Calculated properties

When Ru2CuAl3 (Cmmm) is calculated with PET-OMAD-S (machine-learned potential), the arithmetic mean of the Voigt and Reuss shear moduli is 101.8 GPa, the aggregate Young's modulus Y (VRH) is 256.0 GPa, the Poisson's ratio (Hill) is 0.258, the polycrystalline P-wave velocity is 6.495 km/s, the polycrystalline shear wave velocity is 3.709 km/s and the θD from elastic constants is 522.3 K. We ran TPSS on Cd3HgSSeTe2 (Cm) (remark: doubtful: it includes the strain energy of another functional's geometry) and found that its E_form is -0.4 eV atom⁻¹. When cubic BaZrO3 (Pm-3m) (under uniaxial strain of -1% in the [001] direction) is calculated with optB88-vdW, the cell volume per atom is 15 A^3/atom. When unstrained BaZrO3 (Pm-3m) is measured, the volume is 14.73 Å³/atom (diffraction). We ran LDA on intermetallic Mg5Li (P-62m) (lattice parameters set to Mg5Zn values) and found that its N(E) within ~0.2 eV of EF is 0.317 states/eV per atom. We ran r2SCAN on SnGe4 (R3m) (at 1.5 GPa) (remark: without LO-TO splitting) and found that its highest-frequency Γ mode without LO–TO splitting is 289 1/cm. When BaSrCdB2O6 (Cm) is calculated with HSE06, the calculated band gap is 4.8 eV. When HfSSe (P3m1) (pressure: 0.5 GPa) is calculated with r²SCAN+D3(BJ), the cell volume per atom is 23 A^3/atom. When GaGeP (P3m1) ([0001]–[11-20] shear strain: +4.5%) is calculated with r2SCAN (remark: without LO-TO splitting), the highest-frequency Γ mode without LO–TO splitting is 378 1/cm. When cesium scandium oxide (CsScO2) (P63/mmc) is calculated with LDA, the E_form is -3.0 eV atom⁻¹. When BeGePAs (I212121) is calculated with PET-MAD-S 1.6 (machine-learned potential), the arithmetic mean of the Voigt and Reuss shear moduli is 56.52 GPa, the aggregate Young's modulus Y (VRH) is 135.8 GPa, the maximum phonon frequency at Γ (simulation cell) is 565.3 1/cm, the Poisson's ratio (Hill) is 0.202, the polycrystalline P-wave velocity is 6.029 km/s and the polycrystalline shear wave velocity is 3.686 km/s. When intermetallic Zn4Cu (I4/mmm) is calculated with HSE06 (remark: without LO-TO splitting), the highest-frequency Γ mode without LO–TO splitting is 185 1/cm. We ran PBEsol on intermetallic Hf2ZrTa3Ti6 (Cmmm) and found that its N(E) within ~0.4 eV of EF is 1.481 states/eV per atom, its arithmetic mean of the Voigt and Reuss shear moduli is 31.05 GPa, its aggregate Young's modulus Y (VRH) is 85.93 GPa, its Poisson's ratio (Hill) is 0.384, its polycrystalline P-wave velocity is 4.111 km/s and its polycrystalline shear wave velocity is 1.787 km/s.